DFT results

Calculations on C6H9N3S2 (P21) (+1.5% biaxial strain in the (001) plane) with OFR2 yield a theoretical energy band gap of 1.90 eV.
With HSE06, we obtain for BaPbTe2 (P4/mmm) a theoretical energy band gap of 1.63 eV.
Calculations on GaAl3P3As (R3m) with r²SCAN yield a cell volume per atom of 21.1 Å^3/atom.
With PBEsol, we obtain for AuLaO2 (Pnnm) (under biaxial strain of +1% in the (010) plane) a theoretical energy band gap of 2.20 eV.
With r²SCAN, we obtain for FeNi9Cu2 (P4/mmm) a length of lattice vector a of 3.512 Å, a unit-cell edge length c of 10.47 Å, a density of 9.141 g/cc, a mean nearest-neighbor separation of 2.471 Å, a smallest first-neighbour distance of iron of 2.470 Å and a longest center-to-vertex distance in the Fe coordination polyhedron of 2.483 Å.
Calculations on GaPtSr (P213) with MACE-MPA-0 (machine-learned potential) yield a bulk modulus B0 of 54 GPa.
With r²SCAN, we obtain for Ca2MoN4Sr (Pmn21) (at a pressure of 4 GPa) a cell volume per atom of 14.8 Å^3/atom.
With r²SCAN, we obtain for Al2S2Se2Zn (P-4) a harmonic mean of the directional hole effective masses of 0.997 mₑ.
Calculations on MgTe (F-43m) (at a pressure of 1.5 GPa) with r²SCAN yield a theoretical energy band gap of 3.17 eV. Experimentally, MgTe (F-43m) at ambient pressure has a band gap of 3.6 eV.
Calculations on AlAu6La2 (P-3m1) (uniaxial strain ε = +1.6% along [0001]) with MACE-MPA-0 (machine-learned potential) yield a ΔE vs. the undeformed cell of 0.717 meV atom⁻¹ and an applied uniaxial stress (σ > 0 for tension) of 0.631 GPa.
Calculations on B1 AlP with BLYP yield a mean density of states in a window of roughly ±0.2 eV centred on EF of 0.390 states/eV per atom, an average Fermi velocity of 6.055 10⁵ m/s, a G_VRH of 41.52 GPa, a Young's modulus E in the Hill approximation of 106.0 GPa, an elastic constant C11 of 138.5 GPa and an elastic constant C12 of 48.93 GPa.
With PET-OMAD-S (machine-learned potential), we obtain for GeMgO3 (Pbca) (under biaxial strain of -2.25% in the (001) plane) (remark: without LO-TO splitting) an ω_max(Γ) of 903 cm^-1. Experimentally, unstrained GeMgO3 (Pbca) has a highest zone-centre phonon of 903 cm⁻¹ (powder, micro-Raman spectroscopy).
With r2SCAN+D3(BJ), we obtain for La2Sc4P2S (Cm) a mean density of states in a window of roughly ±0.2 eV centred on EF of 0.839 states/eV per atom.
With CHGNet 0.3.0 (machine-learned potential), we obtain for GeMn2 (P63/mmc) (+2.25% biaxial (0001) strain at constant perpendicular cell length) a ΔE vs. the undeformed cell of 10.84 meV atom⁻¹ and a half-trace of the in-plane stress tensor (compression negative) of 5.870 GPa.
With LDA, we obtain for AlCu2MnO4 (P-3m1) a mean density of states in a window of roughly ±0.2 eV centred on EF of 0.369 states/eV per atom, a spin polarization near the Fermi level of -34.63 % and a maximum site-projected spin moment of 2.191 Bohr magnetons.
With HSE03, we obtain for C4MoNb3 (R-3m) a theoretical energy band gap of 0.00 eV.
Calculations on CCl3F3Si (C2/m) with r2SCAN+D3(BJ) yield a length of lattice vector a of 11.70 Å, a length of lattice vector b of 9.243 Å, a unit-cell edge length c of 6.139 Å, a density of 2.039 g/cc, a mean nearest-neighbor separation of 1.670 Å and a lattice angle β of the conventional cell of 93.10 °. Experiment gives CCl3F3Si (C2/m) a = 11.644, b = 9.383, c = 6.227 Å (single crystal, single-crystal X-ray diffraction, on the paper's own axes).
Calculations on MoS3 (Cmcm) with rVV10 yield a density of 3.543 g/cc, a mean nearest-neighbor separation of 2.253 Å, a length of lattice vector a of 4.321 Å, a length of lattice vector b of 17.89 Å, a unit-cell edge length c of 4.658 Å and an avg. 1NN shell distance (S site) of 2.328 Å.
With PBEsol+D3(BJ), we obtain for Cu4P5U2 (I4/mmm) a formation energy from the elements of -0.51 eV atom⁻¹.
Calculations on AlNbO6Pb2 (Fm-3m) (ε = +2.4% along [110], all other strain components zero) with LDA yield a theoretical Eg (direct) of 2.401 eV.
With HSE06, we obtain for NbO8SbSc2 (Cmmm) (cell parameters taken from Sc2BiSbO8) a theoretical Eg (direct) of 2.861 eV.
Calculations on Ga3Hf2Ir (R-3m) with r²SCAN yield a formation energy from the elements of -0.62 eV atom⁻¹.
With PET-OMAD-S+D3(BJ) (machine-learned potential), we obtain for C2N4O4S3 (C2/c) (remark: without LO-TO splitting) an ω_max(Γ) of 1555 cm^-1.
Calculations on CuLaO2 (P63/mmc) with SevenNet-0 (machine-learned potential) (remark: without LO-TO splitting) yield an ω_max(Γ) of 737 cm^-1. Measurements on CuLaO2 (3-layer polytype, R-3m) find a highest zone-centre phonon of 652 cm⁻¹ (powder, Raman).
Calculations on Cs2KSnOF5 (I4mm) with SevenNet-l3i5+D3(BJ) (machine-learned potential) yield a formation energy from the elements of -2.65 eV atom⁻¹.
Calculations on La2O7Si2 (C2/m) with HSE06 yield a formation energy from the elements of -3.31 eV atom⁻¹.
With AM05, we obtain for AgAu2Cu2In (P-6m2) (remark: doubtful: it includes the strain energy of another functional's geometry) a formation energy from the elements of 0.00 eV atom⁻¹.
Calculations on Au2Nb3V (Pm) with r2SCAN+rVV10 yield a mean density of states in a window of roughly ±0.4 eV centred on EF of 0.669 states/eV per atom.
With r²SCAN, we obtain for AlSnV6 (Pm-3) a bulk modulus B0 of 169 GPa.
Calculations on Sc3Au2Hg (P4/mmm) with HSE06 yield a mean density of states in a window of roughly ±0.2 eV centred on EF of 0.452 states/eV per atom.
Calculations on Yb2NiPdSb2 (P-4m2) with PBEsol yield a lowest zone-center optical phonon frequency (negative if imaginary) of 65.93 cm^-1.
With r²SCAN, we obtain for MgTiCdGa (Pmmm) (on the lattice of MgTiZnGa) an isotropic aggregate VS of 3.275 km s⁻¹ and a Debye temperature from elastic constants of 430.8 K.